[r2SCAN] cubic LuHfNi₄ (F-43m): ρ = 11.74 g/cc, energy relative to the most stable decomposition products = 44 meV atom⁻¹, E_coh = 5.32 eV/atom, N(EF) = 0.63 per eV per atom
[r2SCAN] Ta5GeC4 (R3m): atomic volume = 12.3 Å³ per atom
[r2SCAN] orthorhombic LiLaN₂ (Amm2): atomic volume = 12.9 Å³ per atom
[r2SCAN] orthorhombic Lu₂WO₆ (Fddd): atomic volume = 14.4 Å³ per atom; vs measured: Lu2WO6 (P2/c): volume = 11.96 Å³/atom (300 K, diffraction)
[r2SCAN] Sn2P2S6 (Pc): ion-clamped dielectric constant (r²SCAN) = 7.31
[r2SCAN] hexagonal ZrIrP (P-62m): magnetic moment per atom = 0.03 μ_B/atom
[PBE] MnFe2B2 (P4/mbm): formation enthalpy = -0.28 eV/atom
[r2SCAN] Sr2WO5 (P21/m): magnetic moment per atom = 0.00 μ_B/atom
[r2SCAN] CrZnP (Pnma): largest site-resolved magnetic moment = 3.46 Bohr magnetons, μ_0M_s = 0.00 T, spin polarization ratio at the Fermi energy (absolute value) = 0.0 %, energy by which FM order is favored over the best competing order = -211 meV per magnetic atom
[r²SCAN, Reuss's bound at 300 K] cubic ordered Na₀.₅Li₀.₅F (Fd-3m): bulk modulus (Reuss bound) at 300 K calculated with r²SCAN = 53.1 GPa
[r²SCAN+rVV10] orthorhombic Cd₃AsCl₃ (Pnma): ρ = 4.60 g/cc, energy relative to the most stable decomposition products = 11 meV atom⁻¹, E_coh = 2.53 eV/atom
[r²SCAN+D4] Bi3O4I (P4/mmm): ρ = 8.91 g/cc, energy relative to the most stable decomposition products = 11 meV atom⁻¹
[PBE] tetragonal ScNbPt₂Sn₂ (I-42d): ρ = 10.01 g/cc, E_coh = 5.59 eV/atom
[PBE] cubic RbCrCl₃ (Pm-3m): energy by which FM order is favored over the best competing order = 75 meV per magnetic atom
[r²SCAN+D4] tetragonal HgI₂ (P4₂/mnm): formation enthalpy = -0.31 eV/atom; vs measured: HgI2 (coccinite, P42/nmc): formation enthalpy = -25.2 kcal/mol (red form)
[HSE06] tetragonal RbBiF₄ (I4₁/amd): calculated band gap = 5.89 eV
[r²SCAN+U] monoclinic MnO(OH) (Cm): formation enthalpy = -1.66 eV/atom; vs measured: MnO(OH) (monoclinic, P21/c): formation enthalpy = -577 kJ/mol (298 K)
[r²SCAN+U] ilmenite AgSbO₃ (R-3): ρ = 6.67 g/cc, energy relative to the most stable decomposition products = 19 meV atom⁻¹
[r2SCAN] tetragonal Hf₈Pd₁₁ (P4mm): magnetic moment per atom = 0.00 μ_B/atom
[r²SCAN+rVV10] rhombohedral Tl₃AsS₃ (R3m): magnetic moment per atom = 0.00 μ_B/atom
[HSE06] LuHgF3 (Pm-3m): formation enthalpy = -3.18 eV/atom
[r2SCAN] orthorhombic FePbAs (Pmma): ρ = 8.57 g/cc, E_coh = 3.40 eV/atom, N(EF) = 0.402 per eV per atom
[PBE] orthorhombic Ba₂Pt₂Ge (Fdd2): ρ = 9.23 g/cc, energy relative to the most stable decomposition products = 91 meV atom⁻¹, E_coh = 4.49 eV/atom, N(EF) = 0.30 per eV per atom
[r²SCAN+U] CrVO3F (P21): ρ = 4.65 g/cc